According to HSE06, Na₃NpV₂S₆ in C2/m, no. 12 has a calculated Eg of 0.83 eV.
According to r2SCAN, Mg₃CoNi₂ in Fd3̄m, no. 227 has a calculated Eg of 0.00 eV.
At the HSE06 level, BaCr(PO₄)₂ in C2/m, no. 12 shows a calculated Eg of 1.83 eV.
According to r2SCAN, ordered Hf₀.₂₅Zr₀.₇₅Ru in R3̄m, no. 166 has a calculated Eg of 0.00 eV.
According to HSE06, LiTlNbF₆ in P3̄1c, no. 163 has a calculated Eg of 2.40 eV.
According to HSE06, CaY4S6 in Cmcm has a calculated Eg of 0.00 eV.
At the HSE06 level, zinc aluminum selenide in I4̄, no. 82 shows a calculated Eg of 3.30 eV. When it is measured, the band gap is 3.52 eV (13 K, optical energy gap).
At the HSE06 level, Ca₂La₂CuTi₃O₁₂ in P4/mmm, no. 123 shows a calculated Eg of 1.93 eV.
According to HSE06, Li₂ScNpSe₄ in P2/m, no. 10 has a calculated Eg of 0.94 eV.
At the HSE06 level, Nb4Co5Sb5 in I-4 shows a calculated Eg of 1.48 eV.
At the HSE06 level, BaAgTe₂ in P4/nmm, no. 129 shows a calculated Eg of 0.00 eV.
At the r2SCAN level, Ti8Sn2Te in C2/m shows a calculated Eg of 0.00 eV.
At the HSE06 level, C₄H₄N₂OS in P2₁/c, no. 14 shows a calculated Eg of 3.24 eV.
At the r2SCAN level, Ti₄VH₁₀ in I4/m, no. 87 shows a calculated Eg of 0.00 eV.
At the HSE06 level, KLiS₂O₇ in P1̄, no. 2 shows a calculated Eg of 7.76 eV.
According to HSE06, LiEuAsS₃ in P2₁/c, no. 14 has a calculated Eg of 1.22 eV. Experimentally, it has a band gap of 2.0 eV.